| Crystal | Symmetry | System | Functional | Remark | Result | measured |
|---|---|---|---|---|---|---|
| ordered Sn₀.₄Si₀.₁Ge₀.₅ | Cm | - | DFT-r2SCAN | without LO-TO splitting | top zone-centre optical mode 367 cm-1 | - |
| full-Heusler ScCo₂Sn | - | +3% biaxial strain in the (001) plane, other dimensions held | DFT-HSE06 | - | DOS within ~0.2 eV of EF 0.421 states/eV per atom; near-EF spin polarization -53.61 %; highest spin magnetic moment among all atomic sites 1.877 μB | unstrained ScCo2Sn (Fm-3m): ordered moment = 0.55 μB (for Co, magnetization at 5 K) |
| TaRu3Al2 | Cmmm | - | DFT-PBEsol | - | bulk modulus B0 242 GPa | - |
| ordered Hf₀.₅Ti₀.₅SeTe | P3̄m1 | +1.5% uniaxial strain along [11-20] | r2SCAN+rVV10 | - | DOS within ~0.2 eV of EF 0.407 states/eV per atom; energy relative to the unstrained structure 1.704 meV atom⁻¹; uniaxial stress (tension positive) 1.401 GPa | - |
| In₄Ga₃Sb₂As₅ | R3m | - | DFT-PBEsol | without LO-TO splitting | top zone-centre optical mode 249 cm-1 | - |
| Nb4Mo | I4/m | +1% biaxial strain in the (001) plane, other dimensions held | DFT-PBEsol | - | DOS within ~0.2 eV of EF 1.133 states/eV per atom; energy relative to the unstrained structure 4.412 meV atom⁻¹; average in-plane stress (σxx + σyy)/2 (tensile > 0) 4.087 GPa | - |
| Si₃Se₄ | Pbam | +1.6% uniaxial strain along [010] | DFT-PBEsol | doubtful: it relaxed to a cell whose proportions differ from the given one's by over 8% | average volume per atom 20.7 Å³/atom | - |
| Rb2PtSe2 | Immm | +3.6% biaxial strain in the (100) plane, other dimensions held | B3LYP | - | calculated VBM–CBM gap 2.26 eV | - |
| CuAgCdSnS₂Te₂ | C2 | - | PET-OMat-S (machine-learned potential) | - | average volume per atom 27.9 Å³/atom | - |
| Mg-La-Y compound MgLa₂Y | P4/mmm | - | DFT-r2SCAN | - | ΔHf 0.00 eV/atom | - |
| ordered Ba₀.₂₅Sr₀.₇₅Si₂ | R32 | - | DFT-r2SCAN | - | transverse elastic wave velocity in the polycrystal 3.193 km/s; Debye temperature derived from elastic moduli 366.5 K | - |
| YNi₃Si₂ (yttrium nickel silicide) | Cmmm | - | DFT-HSE06 | - | DOS within ~0.2 eV of EF 0.435 states/eV per atom | - |
| Al3BP3As | Pmm2 | +1% biaxial strain in the (001) plane | PET-OMat-S (machine-learned potential) | - | energy relative to the unstrained structure 1.738 meV atom⁻¹; average in-plane stress (σxx + σyy)/2 (tensile > 0) 1.455 GPa | - |
| Sc3Zn2Ga | P-3m1 | +0.8% biaxial strain in the (0001) plane | DFT-PBEsol | - | lowest ω_opt(Γ) (< 0 if imaginary) 100.4 cm-1 | - |
| Mg-Ni-Pt-Pd compound Mg₆NiPtPd₄ | I4/mmm | +1.6% uniaxial strain along [001] | DFT-PBEsol | - | lowest ω_opt(Γ) (< 0 if imaginary) 81.53 cm-1 | - |
| Li-Mg-La-Pd compound LiMgLaPd₂ | I4̄m2 | - | DFT-HSE06 | - | average volume per atom 20.6 Å³/atom | - |